First-principles data

Li$_{2}$O (Fm$\bar{3}$m), +0.8% uniaxial strain along [110] by PBEsol => energy relative to the unstrained cell 0.221 meV/atom, uniaxial stress, positive in tension 1.223 GPa
ZrAg4 (I4/m) by PBEsol => calculated band gap 0.00 eV
Ir$_{6}$Al$_{2}$B (Fm$\bar{3}$m) by PET-MAD-S 1.6 (machine-learned potential) => energy of formation -0.46 eV per atom
PbRaSe₂ (R-3m, rhombohedral) by PBEsol (remark: without LO-TO splitting) => top optical phonon 138 cm⁻¹
PtNiAl2 (P4/mmm) by TPSS (remark: doubtful: it includes the strain energy of another functional's geometry) => energy relative to the Fm-3m structure 22.02 meV/atom
YScPt (P4/nmm) by PBEsol => lowest optical phonon at the zone centre (negative if imaginary) 28.72 cm⁻¹
Sn$_{3}$NO$_{4}$F$_{3}$ (R3), at 5 GPa by r2SCAN => volume 14.6 Å³ per atom
Ba$_{2}$SnPbO$_{6}$ (Fm$\bar{3}$m) by sX-LDA => volume 14.1 Å³ per atom
Ti$_{3}$Mg$_{2}$ (R$\bar{3}$m), -0.8% biaxial strain in the (0001) plane by r²SCAN+D3(BJ) => calculated band gap 0.00 eV
V$_{3}$Ru (Pm$\bar{3}$n) by HSE12s => density of states within about 0.2 eV of the Fermi level 0.542 states/eV per atom
TlGaF$_{4}$ (P4/mmm) by HSE06 (remark: doubtful: two programs disagree under PBEsol) => mean distance to the nearest neighbour 2.072 Å, lattice constant a 3.840 Å
HfZrTiN$_{3}$ (P3m1) by SCAN (remark: doubtful: it includes the strain energy of another functional's geometry) => energy of formation -1.96 eV per atom
MgTa2O6 (P42/mnm) by RS-DDH => calculated smallest direct gap 4.959 eV [lab value: band gap = 4.28 eV (absorption edge in optical transmission)]
CaClI (C2/m) by PBEsol+D3 => calculated smallest direct gap 4.094 eV
ordered NaBeAs$_{0.5}$P$_{0.5}$ (Imma) by HSE06 (remark: doubtful: it includes the strain energy of another functional's geometry) => energy of mixing from NaBeP and NaBeAs in the P4/nmm structure 0.997 meV/atom
VTe$_{2}$ (P$\bar{6}$m2) by HSE06 (remark: doubtful: it includes the strain energy of another functional's geometry) => energy of formation -0.47 eV per atom